compound, space group, case, method, remark, volume [Å³/atom], observed
Ti2CAs, "P63/mmc, #194", -, SevenNet-l3i5 (machine-learned potential), doubtful: it relaxed to a cell whose proportions differ from the given one's by over 8%, 13.3, -
MgAu2Sn, "Fm-3m, #225", -, PET-OMat-S (machine-learned potential), -, 20.0, -
PbHg2ZnTe4, "Pmm2, #25", -, r2SCAN, -, 36.2, -
bismuth sesquioxide, "R-3c, #167", -, r2SCAN, -, 16.2, Bi2O3 (P-421c): volume = 16.88 Å³/atom (diffraction)
Ni4Cu3, "R3, #146", -, PBEsol, -, 10.7, -
LuSb2O4Cl, P4/mmm, -, LDA, -, 14.4, -
MoPd3, P63/mmc, -, r2SCAN, -, 14.9, -
Pb5SSe3Te, "I4mm, #107", -1.5% [001] uniaxial strain, HSE06, -, 29.9, -
YPdAs, "F-43m, #216", -, PBEsol, -, 20.8, -
Al7PSb6, "I-4m2, #119", -, r²SCAN+D4, -, 27.7, -
Ni2TaAl3, Cmmm, -, PET-OMat-S (machine-learned potential), -, 13.8, -
PtTe2, P-3m1, -1.6% biaxial strain in the (0001) plane, PBEsol, doubtful: it relaxed to a cell whose proportions differ from the given one's by over 8%, 23.9, unstrained PtTe2 (P-3m1): volume = 24.43 Å³/atom (diffraction)
ThTlInF6, "P-6, #174", +1.5% biaxial strain parallel to (0001), PBEsol, -, 17.4, -
HgZn2Te3, P3m1, -, PBEsol, -, 30.0, -
Hf2Ru3Sn, "P-3m1, #164", -, PET-OMat-S (machine-learned potential), -, 16.8, -
YZnGa2Al4, "P4/mmm, #123", -, LDA, -, 17.9, -
HfTa3P4, "Pm-3m, #221", -, PET-OMAD-S (machine-learned potential), -, 16.1, -
WRh, "Pmma, #51", -, HSE06, -, 14.4, -
Mg2OS, "I-42d, #122", -, HISS, -, 16.2, -
CsNaCaH4, "I4mm, #107", -, PBEsol, -, 19.4, -
ZrTaV4, "F-43m, #216", -, r2SCAN, -, 15.6, -
Ag5Sn, "P2/m, #10", -, SCAN+rVV10, -, 17.9, -
beryllium peroxide, "Pa-3, #205", -, rMS-RPBEl, -, 6.8, -
NaBrF2, "P63/mmc, #194", pressure: 4 GPa, r2SCAN, -, 16.3, -